Calculated properties

Ti₂Nb₂WRu₃ [P4mm, tetragonal] was studied in WC, where its theoretical energy band gap equals 0.00 eV.

Within LDA, Mg₂GeSe₄ [Fd3̄m, cubic] ((001)-plane biaxial strain: +1.5%, cell clamped out of plane) is found to have a theoretical energy band gap of 0.00 eV. In the lab, unstrained Mg2GeSe4 (orthorhombic, Pnma) shows a band gap of 2.02 eV (single crystal).

Within WC, LiNbIrAl [P4₂22, tetragonal] is found to have a theoretical energy band gap of 0.00 eV.

Within PBEsol, PtCu [C2, monoclinic] ((100) in-plane biaxial strain of -2.4%) is found to have a theoretical energy band gap of 0.00 eV.

Ag2AlGaO4 [P2/m] (on the lattice of Ag2ScAlO4) was studied in HSE06, where its theoretical energy band gap equals 2.29 eV.

La₂C₂N₄ClF [Pm, monoclinic] was studied in M06, where its theoretical energy band gap equals 5.28 eV.

Within HLE17, Sc₂Y₂GaSb₅ [R3̄m, rhombohedral] is found to have a theoretical energy band gap of 0.00 eV.

Within vdW-DF3-opt2, CsLiCdSe₂ [C2, monoclinic] is found to have a theoretical energy band gap of 1.57 eV.

Within TM, Cd2Pb3SnS6 [P3m1] (on the lattice of Mg2Pb3SnS6) (remark: doubtful: the gap is so narrow that the bands may be crossed or inverted) is found to have a theoretical energy band gap of 0.10 eV.

Within HSE06+D3(BJ), C₂As₂F₁₂N₂Te₄ [P2₁/c, monoclinic] is found to have a theoretical energy band gap of 2.09 eV.

Within HSE06, MgZn₄STe₄ [I4̄m2, tetragonal] (uniaxial [110] strain of +1.5%) is found to have a theoretical energy band gap of 2.19 eV.

Within PBE0@PBE, hexagonal La2O3 [P-3m1] (-1% biaxial strain in the (11-20) plane) is found to have a theoretical energy band gap of 6.38 eV. Experiment gives unstrained La2O3 (P-3m1) a band gap of 5.5 eV (optical edge).

Within MS0, C₄H₁₀N₂O₄ [Pccn, orthorhombic] ((010) in-plane biaxial strain of +1%) is found to have a theoretical energy band gap of 5.77 eV.

Within HSE06, SrCuInS₃ [Cmcm, orthorhombic] (-1.5% [001] uniaxial strain, lateral dimensions fixed) is found to have a theoretical energy band gap of 1.63 eV.

Mo₃Co₂Cu₃ [R32, rhombohedral] was studied in LDA, where its theoretical energy band gap equals 0.00 eV.

Hf₂NbGeO₈ [Cmmm, orthorhombic] was studied in r²SCAN (remark: doubtful: a missing or small moment may come from starting with too little spin, or none), where its theoretical energy band gap equals 0.00 eV.

CdZnTe₂ [P3m1, trigonal] was studied in LDA, where its theoretical energy band gap equals 0.78 eV.

Within revTPSS, CoNiAl₃ [Imm2, orthorhombic] is found to have a theoretical energy band gap of 0.00 eV.

Within HSE06, MnCO₃ [P2/c, monoclinic] (120° spin-spiral state) is found to have a theoretical energy band gap of 4.84 eV.

In₂Ga₂B₄AsP₇ [P1, triclinic] (ordered P1 structure with 32% unlike-atom pairs) was studied in HSE06 (remark: doubtful: a label or description may not fit the structure that was computed), where its theoretical energy band gap equals 1.07 eV.

IrPt3 [Pm-3m] was studied in r²SCAN+SOC, where its theoretical energy band gap equals 0.00 eV.

BaLa5Te8 [I-4] was studied in WC, where its theoretical energy band gap equals 0.00 eV.

SnWS₂Se₂ [P3̄m1, trigonal] was studied in HSE06, where its theoretical energy band gap equals 0.00 eV.

Within HSE06, CsErCdTe3 [Cmcm] (-0.75% uniaxial strain along [001]) (remark: doubtful) is found to have a theoretical energy band gap of 2.05 eV.